Crystal  Space group  System  expt.  Method  Remark  Result
tetragonal Ta2HfN  P4/nmm, no. 129  -  -  PET-OMat-S (machine-learned potential)  -  bulk modulus K 205 GPa
tetragonal ordered SrS0.2Se0.8  I4/mmm, no. 139  1 GPa  -  r²SCAN  -  computed Eg (direct) 2.684 eV
orthorhombic CoW2  Cmmm, no. 65  -  -  r²SCAN  -  lowest optical phonon frequency at Γ (imaginary shown as negative) 95.18 cm⁻¹
PtIn2  Fm-3m  +2.25% uniaxial strain along [110]  -  GGA-PBEsol  without LO-TO splitting  top zone-centre optical mode 142 cm⁻¹
tetragonal CuNiZrSi2  I-4m2, no. 119  -  -  TM  -  heat of formation -0.8 eV atom⁻¹
anticotunnite Li2O  -  -  Li2O (Fm-3m): band gap = 8.0 eV  HSE  -  computed E_gap 7.5 eV
tetragonal CuPtTi4  P4/mmm, no. 123  -  -  r²SCAN  -  density of states within about 0.2 eV of the Fermi energy 0.660 states/eV per atom
orthorhombic AlGa2ScN4  Cmmm, no. 65  biaxially strained by +3% in the (010) plane  -  HSE  -  computed E_gap 1.6 eV
Cd5S4Se  Cm  -  -  Stillinger-Weber (force field)  without LO-TO splitting  top zone-centre optical mode 378 cm⁻¹
MgHgZnCdTe4  Cm  -3% biaxial strain in the (010) plane, other dimensions held  -  r²SCAN  -  strain energy 18.63 meV per atom; mean biaxial stress (tension positive) -3.164 GPa
orthorhombic W2VTa  Imm2, no. 44  -  -  r²SCAN  -  heat of formation -0.1 eV atom⁻¹
cubic Co4MoTa  F-43m, no. 216  -  -  GGA-PBEsol  -  V/N 12 Å³ per atom
tetragonal Cu2SrSiS4  I-42m, no. 121  -  -  GGA-PBEsol  without LO-TO splitting  top zone-centre optical mode 515 cm⁻¹
tetragonal SnCu5Si  P4/mmm, no. 123  -  -  r2SCAN+SOC  -  V/N 14 Å³ per atom
rhombohedral Al5P3Bi2  R3m, no. 160  -  -  GGA-PBEsol  -  density of states within about 0.2 eV of the Fermi energy 0.105 states/eV per atom; shear modulus (VRH average) 29.05 GPa; aggregate Young's modulus Y (VRH) 75.37 GPa; elastic constant C11 102.8 GPa; elastic constant C12 42.81 GPa; elastic constant C13 35.36 GPa
CsNaS  P4/nmm  -  -  PBE0  -  computed E_gap 4.4 eV
Au2SnCuIn2  P-4m2  -  -  r2SCAN+SOC  -  density of states within about 0.2 eV of the Fermi energy 0.360 states/eV per atom
In5As4Sb  R3m  at 2 GPa  -  HSE  -  V/N 29 Å³ per atom
rhombohedral CdBaS2O8  R-3, no. 148  -  -  r2SCAN+D4  doubtful  hole effective mass (harmonic mean over directions) 3.514 m₀
rhombohedral ordered Mg0.5Zn0.5Se  R3m, no. 160  biaxially strained by -3.6% in the (0001) plane  -  RS-DDH  -  computed Eg (direct) 2.947 eV
tetragonal TaZrSi  P4/nmm, no. 129  -  -  r²SCAN  -  room-temperature resistivity 15 micro-ohm cm
YLuCuO2  I4mm  -  -  optPBE-vdW  -  heat of formation -2.5 eV atom⁻¹
trigonal SnTaSSe3  P3m1, no. 156  [11-20]–[1-100] shear strain: +3%  -  rVV10  -  density of states within about 0.2 eV of the Fermi energy 0.418 states/eV per atom; strain energy 2.865 meV per atom; shear stress component 1.243 GPa
monoclinic AlIn3PAs3  Cm, no. 8  -  -  PBE0  -  computed Eg (direct) 1.646 eV
monoclinic Pd2Mg3Ca2  C2/m, no. 12  biaxially strained by +2% in the (001) plane  -  r²SCAN  -  density of states within about 0.2 eV of the Fermi energy 0.499 states/eV per atom; strain energy 4.093 meV per atom; mean biaxial stress (tension positive) 1.324 GPa
cubic ordered Cd0.25Zn0.75S  P-43m, no. 215  -  -  PBEsol+D3(BJ)  -  heat of formation -0.8 eV atom⁻¹
orthorhombic HfZn2O4  Cmmm, no. 65  -  -  r²SCAN  -  heat of formation -2.5 eV atom⁻¹
rhombohedral ordered In0.5Al0.5Sb  R3m, no. 160  -0.8% axial strain in the [11-20] direction  -  PET-OMAD-S (machine-learned potential)  -  lowest optical phonon frequency at Γ (imaginary shown as negative) 30.44 cm⁻¹
Cs2SrCdCl6  Fm-3m  +1.6% biaxial strain in the (110) plane, other dimensions held  -  r²SCAN  -  mean nearest-neighbour (NN) spacing 2.909 angstrom; shortest Cs–neighbor distance in the first coordination shell 3.858 angstrom; distance from Cs to its farthest first-shell neighbor 3.926 angstrom
monoclinic RuPSe  P21/c, no. 14  -  -  rev-vdW-DF2  without LO-TO splitting  top zone-centre optical mode 381 cm⁻¹
monoclinic ZrCu2Te3  C2/m, no. 12  -  -  MACE-MPA-0 (machine-learned potential)  without LO-TO splitting  top zone-centre optical mode 202 cm⁻¹
trigonal CuAuLa2Ge2  P3m1, no. 156  -  -  GGA-PBEsol  -  D_calc 8.544 g cm⁻³; mean nearest-neighbour (NN) spacing 2.742 angstrom; lattice parameter a 4.396 angstrom; c lattice constant 7.940 angstrom; average La-site bond length (14 nearest neighbors) 3.331 angstrom